Calculated properties

## AuC<sub>6</sub> (P6/mmm, #191)
LDA+SOC results
density of states N(E) averaged over approximately E<sub>F</sub> ± 0.2 eV: 0.207 states/eV per atom

## BaTi<sub>2</sub>HfO<sub>6</sub> (R32, #155), cell parameters taken from BaSc<sub>2</sub>HfO<sub>6</sub>
DFT (PBEsol) results
average nearest-neighbour interatomic distance: 2.038 Å
mean bond length between the Ti site and its 6 nearest neighbours: 2.096 Å

## ordered Al<sub>0.5</sub>In<sub>0.5</sub>N (C2/m, #12)
DFT (PBEsol) results
theoretical smallest direct gap: 1.695 eV
observed: Al0.5In0.5N (alloy, wurtzite, P63mc): optical gap = 2.56 eV (film, sputtered on sapphire, degenerate n-type 10^20-10^21 cm-3, Burstein-Moss shifted)

## GeSSe (P3m1, #156)
PBE+D3(BJ) results
formation energy from the elements: -0.25 eV per atom

## TaTiWMo (Pmmn), -3% uniaxial strain along [100]
EAM (force field) results
strain energy: 9.813 meV/atom
uniaxial stress (tension positive): -6.189 GPa

## NiAs<sub>2</sub>S<sub>6</sub> (P-31m, #162)
DFT (PBE) results
density of states N(E) averaged over approximately E<sub>F</sub> ± 0.2 eV: 0.909 states/eV per atom

## MnNi<sub>2</sub>Ge<sub>2</sub> (Cmcm, #63), shear strain of +3.6% between the [010] and [100] directions
DFT (PBE) results
net magnetic moment μ: 0.74 Bohr magnetons per atom

## SnZrO<sub>3</sub> (R3m, #160), +0.5% (0001) biaxial strain
r2SCAN meta-GGA results
mean atomic volume: 14.8 Å³ per atom

## SnPt<sub>2</sub>S<sub>6</sub> (P-31m, #162)
PBE+D3(BJ) results
remark: doubtful
static k value: 14.5

## Al3InN4 (P63mc)
HSE06@PBE results
theoretical VBM–CBM gap: 3.90 eV

## CaAg<sub>2</sub>GeO<sub>4</sub> (I-42m, #121), under uniaxial strain of +1.6% in the [100] direction
DFT (PBEsol) results
harmonic average of the effective mass of holes over crystal directions: 2.275 m₀
strain energy: 0.432 meV/atom
uniaxial stress (tension positive): 0.628 GPa

## LaCuGe (P6<sub>3</sub>/mmc, #194)
rSCAN results
remark: doubtful
density of states N(E) averaged over approximately E<sub>F</sub> ± 0.2 eV: 0.176 states/eV per atom

## CdPbSeTe (P3m1)
PET-OMat-S (machine-learned potential) results
remark: without LO-TO splitting
highest phonon wavenumber at q = 0 (without LO–TO splitting): 152 cm^-1

## rutile tin dioxide (P4<sub>2</sub>/mnm, #136)
DFT (PBEsol) results
remark: without LO-TO splitting
highest phonon wavenumber at q = 0 (without LO–TO splitting): 734 cm^-1
observed: highest zone-centre phonon = 779.2 cm⁻¹ (rutile, powder, Raman)

## Al2SeS, sheet, -0.75% biaxial strain in its plane
PBE+D3 results
VBM depth below vacuum: 6.06 eV

## HfZr3Se8 (Cmmm)
DFT (PBEsol) results
volumetric mass density: 6.655 g/cm^3
average nearest-neighbour interatomic distance: 2.745 Å
a-axis lattice constant: 8.296 Å
b: 13.24 Å
unit-cell edge length c: 4.924 Å
mean bond length between the Se site and its 4 nearest neighbours: 2.818 Å

## PbSi<sub>5</sub>C<sub>4</sub>Ge<sub>2</sub> (R3, #146)
DFT (PBEsol) results
mean atomic volume: 14.7 Å³ per atom

## AuAlSe2, sheet, +3% biaxial strain in its plane
DFT (PBE) results
remark: without LO-TO splitting
highest phonon wavenumber at q = 0 (without LO–TO splitting): 376 cm^-1

## CsLuMn<sub>2</sub>O<sub>6</sub> (P-6m2, #187)
DFT (PBEsol) results
net magnetic moment μ: 0.57 Bohr magnetons per atom

## Hg4Zn2Se3Te3 (Pm), +1% biaxial strain in the (100) plane
DFT (PBE) results
strain energy: 1.048 meV/atom
mean biaxial stress (tension positive): 0.608 GPa

## ZnHgSSe (P3m1, #156)
DFT (PBE) results
theoretical VBM–CBM gap: 0.32 eV

## NiAs-type nickel(II) sulfide, +1.2% (11-20) biaxial strain
r2SCAN meta-GGA results
density of states N(E) averaged over approximately E<sub>F</sub> ± 0.2 eV: 0.590 states/eV per atom

## Fe9Co5Ni2 (P4/mmm), -1.2% uniaxial strain along [100]
DFT (PBEsol) results
unit-cell edge length c: 5.673 Å
volumetric mass density: 8.637 g/cm^3
average nearest-neighbour interatomic distance: 2.422 Å
d<sub>min</sub>(Fe–first shell): 2.417 Å
maximum first-shell Fe–neighbour separation r<sub>max</sub>: 2.435 Å
⟨ε<sub>⊥</sub>⟩: 0.488 %

## Cu<sub>2</sub>InAlO<sub>4</sub> (Imm2, #44), -1% (100) biaxial strain
DFT (PBEsol) results
mean atomic volume: 11.6 Å³ per atom